DFT results

barium zirconium tantalum oxide Ba2ZrTaO6 (Fm-3m) | HSE | K_0 179 GPa
cuprous aluminum tetrachloride (CuAlCl4) (I-4), zinc on the copper site, 20% Zn doping | HSE | calculated width of the largest electronic gap close to E_F 1.743 eV | calculated gap between the highest occupied and lowest unoccupied levels 1.457 eV | total magnetization of the cell 1 Bohr magnetons | highest spin moment of any atom 0.475 Bohr magnetons; vs measured: undoped CuAlCl4 (P-42c): optical gap = 4.39 eV (powder, diffuse reflectance)
tetragonal tin monoxide, 2D form, 3L | r2SCAN+D3(BJ) | average nearest-neighbor distance 2.222 Å | thickness between the outermost atoms 12.00 Å | average interlayer spacing 4.833 Å
KRbAl2As2O (P-1) | HSE (remark: doubtful) | hole effective mass m_h* harmonically averaged over directions 0.458 m_e
Si8C5Ge3 (Cm) | r²SCAN | cell parameter a 22.05 Å | lattice parameter b 3.309 Å | unit-cell parameter c 6.051 Å
Ag2AlGaSTe3 (P1) | rSCAN (remark: doubtful: it includes the strain energy of another functional's geometry) | formation energy -0.47 eV per atom
LaIrZn (Pnma), (001) surface, 12.3 Å film | r2SCAN+SOC (remark: doubtful: it includes the strain energy of another functional's geometry) | surface energy per unit area 1.21 J/m^2
tetragonal barium yttrium tantalate, calcium on the yttrium site, 1 out of 4 | GGA-PBEsol | ΔE_sub 3.86 eV
Ta-Pt-Ni compound TaPt3Ni (C2/c), (001) slab, slab thickness = 4.4 Å | HSE (remark: doubtful: it includes the strain energy of another functional's geometry) | surface energy per unit area 2.02 J/m^2
niobium ruthenium boride Nb2Ru6B (Fm-3m) | PET-OMat-S (machine-learned potential) (remark: without LO-TO splitting) | highest Γ-point phonon frequency 650 cm^-1
FeRh2In (Fm-3m), (110) surface, 4.4 Å film | PBEsol+DMFT | largest long-lived d-shell local moment in the paramagnetic state 2.945 Bohr magnetons | largest instantaneous d-shell magnetic moment 3.080 Bohr magnetons
V-Ru-Co-Ga compound VRuCoGa (F-43m), (110) slab, slab thickness = 6.2 Å | MACE-MPA-0 (machine-learned potential) | surface energy per unit area 1.95 J/m^2
strontium rhodium tin arsenide SrRh6Sn3As (P-6m2), neutral missing tin atom, supercell size: 33 atoms, reference: pure elements | r²SCAN | defect formation energy 3.41 eV
pentavanadium trisilicide (V5Si3) (P63/mcm), titanium on the vanadium site (15-fold site), 1 out of 20 | PBEsol+DMFT | largest long-lived d-shell local moment in the paramagnetic state 0.395 Bohr magnetons | largest instantaneous d-shell magnetic moment 1.948 Bohr magnetons
Al7GaN4P4 (P1) | PET-MAD-S 1.6 (machine-learned potential) | formation energy -0.85 eV per atom
ZrNb3CN3 (P3m1) | GGA-PBEsol | N(E) within ~0.2 eV of E_F 0.417 states/eV per atom | G_VRH 165.6 GPa | Hill-averaged Young's modulus 422.0 GPa | c11 551.1 GPa | c12 190.0 GPa | c13 181.0 GPa
Pt-Au-Ga compound PtAuGa2 (Pmc21) | r²SCAN | formation energy -0.48 eV per atom
CsO4I (I41/amd) | GGA-PBEsol | m_e* 0.64 m_e
Ba5InAl5 (P-6m2), neutral H interstitial, 33-atom cell | mBEEF | N(E) within ~0.4 eV of E_F 0.555 states/eV per atom
hafnium tantalum germanide Hf2Ta3Ge4 (P21/c), neutral tantalum-on-germanium antisite (next to 1 Ge, 3 Hf and 5 Ta), supercell size: 36 atoms, reference: pure elements | r²SCAN | defect formation energy 3.30 eV
Hf-V-Pt compound Hf2VPt (P4/mmm), (110) slab, slab thickness = 9.2 Å | r²SCAN | work function 4.04 eV
Sr-Ca-Mg-In compound Sr2Ca2MgIn3 (R3m) | HSE | elastic-constant Debye temperature T_D 227.6 K
manganese diantimonide (MnSb2) (Pa-3) | GGA-PBEsol | magnetic moment 1.02 Bohr magnetons per atom
AuPO4 (C2/c) | PBEsol+D3(BJ) (remark: doubtful) | hole effective mass m_h* harmonically averaged over directions 2.350 m_e